First-principles data

At the HSE06 level, the (100) LaCo<sub>2</sub>AsN surface (Cmcm, orthorhombic) (7.5 Å film) shows a DOS near E<sub>F</sub> (about ±0.2 eV) of 0.205 states/eV per atom, a DOS spin polarization near E<sub>F</sub> of 62.66 % and a largest on-site spin moment of 1.910 μ_B.
At the HSE06 level, a Bi dopant on a Sn site in Al<sub>2</sub>SnWO<sub>8</sub> (Cm, monoclinic) (1 in 4) shows a lattice constant a of 12.27 Å, a length of lattice vector b of 3.780 Å, a c lattice constant of 6.496 Å, an average distance from the dopant site to its 6 nearest neighbors of 2.221 Å and a relative variation of the volume per atom of 1.564 %.
According to PBEsol, a Hg dopant on a Tl site in Tl<sub>3</sub>TaS<sub>3</sub>Se (R3m, rhombohedral) (1 in 12) has a total spin moment m<sub>s</sub> of the cell of 0.994 μ_B and a largest on-site spin moment of 0.271 μ_B.
According to HSE06, the neutral Ba vacancy in Ba<sub>2</sub>AgAuAs<sub>2</sub> (P-6m2, hexagonal) (24-atom cell, from the pure elements) (remark: doubtful: it includes the strain energy of another functional's geometry) has a defect formation enthalpy ΔH<sub>f</sub> of 4.38 eV.
At the PBEsol level, the (100) Ca<sub>2</sub>IrPdZn surface (Imm2, orthorhombic) (6.2 Å film) shows a surface formation energy of 1.28 J/m2.
According to HSE06, La<sub>4</sub>Ni<sub>3</sub>CO<sub>7</sub> (Cmme, orthorhombic) (close pair) has a DOS near E<sub>F</sub> (about ±0.4 eV) of 0.056 states/eV per atom, a DOS spin polarization near E<sub>F</sub> of 41.44 %, a total spin moment m<sub>s</sub> of the cell of 8 μ_B and a largest on-site spin moment of 1.067 μ_B.
At the LDA level, a nanosheet of CoCl<sub>3</sub> (cobalt(III) chloride) (R-3, rhombohedral) (2 layers) shows an ionization potential (IP) of 6.60 eV.
According to PBEsol, CaPtGe (P-62m) has a mean atomic volume of 19.1 A^3/atom. As measured, CaPtGe (Pnma) has a volume of 19.59 Å³/atom (diffraction).
According to OFR2, PbSiGe<sub>16</sub>C<sub>2</sub> (Pm, monoclinic) (remark: doubtful: it includes the strain energy of another functional's geometry) has an enthalpy of formation of 0.31 eV/atom.
At the HSE06 level, a H dopant on an O site (site 1 of 3) in Bi<sub>2</sub>SO<sub>6</sub> (C2/c, monoclinic) (8.33% H) shows a calculated max. energy gap near E<sub>F</sub> of 3.184 eV and a calculated energy gap between occupied and unoccupied states of 0.000 eV.
At the r2SCAN level, the (0001) facet of Co (cobalt) (R-3m, rhombohedral) (22.6 Å film) shows a DOS near E<sub>F</sub> (about ±0.2 eV) of 0.788 states/eV per atom, a DOS spin polarization near E<sub>F</sub> of -67.39 % and a largest on-site spin moment of 2.128 μ_B.
According to r2SCAN, the (001) ordered In<sub>0.5</sub>GaAl<sub>0.5</sub>Se<sub>3</sub> surface (C2/c, monoclinic) (6.5 Å film) has a conduction band minimum below the vacuum level of 4.31 eV.
At the HISS level, a Ge dopant on a Pd site in L12 VPd<sub>3</sub> (1 in 24) (remark: doubtful) shows a DOS near E<sub>F</sub> (about ±0.4 eV) of 0.217 states/eV per atom and a total spin moment m<sub>s</sub> of the cell of 16.26 μ_B.
According to r2SCAN+rVV10, the (11-20) Y<sub>2</sub>CS surface (P6<sub>3</sub>/mmc, hexagonal) (3.7 Å film) has a calculated band gap E<sub>g</sub> of 1.32 eV.
According to PBEsol, Cu<sub>4</sub>LaSb<sub>3</sub>O<sub>4</sub>S<sub>2</sub>Se<sub>2</sub> (I4mm, tetragonal) (remark: doubtful: the gap is so narrow that the bands may be inverted) has an average electron effective mass of 0.20 m₀.
According to AM05, a Cd dopant on a Mg site in Mg<sub>4</sub>Co (I4/m, tetragonal) (1 in 20) (remark: doubtful: it includes the strain energy of another functional's geometry) has a substitution energy E<sub>sub</sub> of -0.16 eV.
According to HISS, a neutral interstitial O atom in Au<sub>2</sub>CuIn<sub>2</sub>Sn (R3m, rhombohedral) (24-atom cell) has a DOS near E<sub>F</sub> (about ±0.4 eV) of 0.284 states/eV per atom.
At the PBEsol level, the (110) NbNi<sub>2</sub>Al<sub>3</sub> surface (P4/mmm, tetragonal) (6.0 Å film) shows a DOS near E<sub>F</sub> (about ±0.2 eV) of 0.651 states/eV per atom.
At the HSEsol level, Hf<sub>2</sub>Ge (I4/mcm, tetragonal) shows a DOS near E<sub>F</sub> (about ±0.4 eV) of 0.290 states/eV per atom.
At the r2SCAN level, a Pd dopant on a Ru site in Zr<sub>3</sub>RuRh<sub>2</sub> (P4/mmm, tetragonal) (1 in 4) shows a lattice constant a of 3.267 Å, a c lattice constant of 9.921 Å, an average distance from the dopant site to its 8 nearest neighbors of 2.846 Å and a relative variation of the volume per atom of 0.654 %.
At the PBEsol level, CaLaAsSe (R3m, rhombohedral) shows a mean atomic volume of 27.3 A^3/atom.
According to AM05, neutral antisite S on the Cu sublattice in Cu<sub>3</sub>PS<sub>4</sub> (copper thiophosphate) (P-43m, cubic) (32-atom cell) has a DOS near E<sub>F</sub> (about ±0.4 eV) of 0.285 states/eV per atom.
At the r2SCAN level, the (110) surface of Y2ZrAs3 (I4/mmm) (5.6 Å film) shows a workfunction of 3.45 eV.
According to PBEsol, SrCl4 (P-1) has a lowest Γ-point phonon frequency excluding acoustic modes (imaginary reported as negative) of 40.83 1/cm, a mean clamped-ion dielectric constant of 3.569 and a direction-averaged n(0) of 1.889.
According to r2SCAN+rVV10, Ba<sub>2</sub>SnTe<sub>3</sub> (P-1, triclinic) has a calculated max. energy gap near E<sub>F</sub> of 2.010 eV and a calculated energy gap between occupied and unoccupied states of 2.010 eV.
At the PET-OMat-S (machine-learned potential) level, Rb2PbSnGeSe4 (Cm) shows a compression modulus of 19 GPa.
At the r2SCAN level, the neutral Ni vacancy (site 1 of 4) in Ni<sub>7</sub>Ge<sub>4</sub> (P-6m2, hexagonal) (33-atom cell, Ni-rich) shows a defect formation enthalpy ΔH<sub>f</sub> of -0.02 eV.
According to PBEsol, a Ga dopant on a Pb site in SrYPb<sub>6</sub> (Fm-3m, cubic) (1 in 24) has a DOS near E<sub>F</sub> (about ±0.4 eV) of 0.428 states/eV per atom.
At the PET-OMAD-S (machine-learned potential) level, HfPdIn (P-62m) shows a compression modulus of 132 GPa.
According to r2SCAN, VCrCl<sub>4</sub>I<sub>2</sub> (C2/m, monoclinic) (remark: not the ground state; doubtful) has a m<sub>h</sub>* (harmonic average over directions) of 4.072 m₀.
At the PBEsol level, the (001) Na<sub>2</sub>IrO<sub>4</sub> surface (C2/m, monoclinic) (5.2 Å film) shows a DOS near E<sub>F</sub> (about ±0.2 eV) of 0.644 states/eV per atom, a DOS spin polarization near E<sub>F</sub> of 96.29 % and a largest on-site spin moment of 0.450 μ_B.
At the HSE06 level, LaYO3 (Imma) shows a calculated max. energy gap near E<sub>F</sub> of 5.245 eV and a calculated energy gap between occupied and unoccupied states of 5.245 eV.